DFT results

Crystal	Symmetry	Case	Functional	Remark	Result	observed
SrScNi$_{2}$Ga$_{2}$	P$\bar{3}$m1	-	r2SCAN	-	volume per atom 19 Å3/atom	-
magnesium orthotitanate	Imma	ε$_{biax}$ = -1.6% in the (010) plane	PBEsol	-	energy difference ΔE with respect to the unstrained lattice 5.080 meV/atom; avg. in-plane stress (+ = tension) -4.518 GPa	-
Cu2InGa4	C2/m	-	r2SCAN	doubtful: it includes the strain energy of another functional's geometry	ΔH$_{f}$ 0.1 eV atom⁻¹	-
wurtzite magnesium selenide	P6$_{3}$mc	[1$\bar{1}$00] axis strained uniaxially by -1.5%	PBEsol	-	theoretical smallest direct gap 2.568 eV	unstrained MgSe (zincblende, F-43m): band gap 4.0 eV
Rb$_{2}$InGaAs$_{2}$O	Cm	at 4 GPa	WC	-	hole effective mass (harmonic mean over directions) 0.362 m0	-
Mg$_{8}$Al	I4/mmm	-	PBEsol	-	ΔH$_{f}$ 0.0 eV atom⁻¹	-
iron(II) sulfide	P$\bar{6}$m2	at 12 GPa	PBEsol	not the ground state	magnetic moment 0.9 μ_B/atom	-
Rh$_{8}$Ge	I4/mmm	-	HSE06	-	ΔH$_{f}$ -0.1 eV atom⁻¹	-
Bi$_{2}$Ge$_{2}$Se$_{7}$	C2/m	-	MACE-MPA-0 (machine-learned potential)	-	Hill shear modulus 5.29 GPa; E$_{Hill}$ 13.68 GPa; polycrystalline Poisson's ratio ν (Hill average) 0.292; longitudinal wave velocity of the polycrystalline aggregate 1.836 km/s; aggregate shear-wave velocity V$_{S}$ 0.994 km/s; Debye temperature from elastic constants 104.6 K	-
CaAu$_{2}$Sn$_{7}$	I4/mmm	+2.25% uniaxial deformation along [001], cell otherwise fixed	r²SCAN+SOC	-	density of states within about 0.2 eV of the Fermi energy 0.414 states/eV per atom	-
La3Ru2Pb3	C2/m	-	MS-B86bl	-	ΔH$_{f}$ -0.5 eV atom⁻¹	-
BaScTi$_{2}$O$_{6}$	P4/mmm	-	rSCAN	doubtful: it includes the strain energy of another functional's geometry	ΔH$_{f}$ -3.3 eV atom⁻¹	-
UBiTe	P4/nmm	+3% biaxial strain in the (001) plane, other dimensions held	HISS	-	highest spin magnetic moment among all atomic sites 2.809 μB	-
C$_{4}$H$_{5}$N$_{3}$O$_{5}$	P$\bar{1}$	-	PET-OMat-S+D3(BJ) (machine-learned potential)	-	volume per atom 10 Å3/atom	volume 9.84 Å³/atom (170 K, diffraction)
Pu$_{3}$Ga	P4mm	-	HSE06	-	theoretical E$_{g}$ 0.0 eV	-
Heusler MnPd$_{2}$In	-	-	PBEsol	-	density of states within about 0.2 eV of the Fermi energy 0.474 states/eV per atom; mean Fermi velocity ⟨v$_{F}$⟩ 7.042 10⁵ m/s; spin polarization near E$_{F}$ -22.24 %; highest spin magnetic moment among all atomic sites 3.867 μB; MCA energy (positive for easy-axis anisotropy) 0.000 meV/atom; magnetocrystalline anisotropy energy per unit volume (positive values favor an easy axis) 0.000 MJ/m³	ordered moment 4.3 μB (cubic, for Mn, 4.2 K)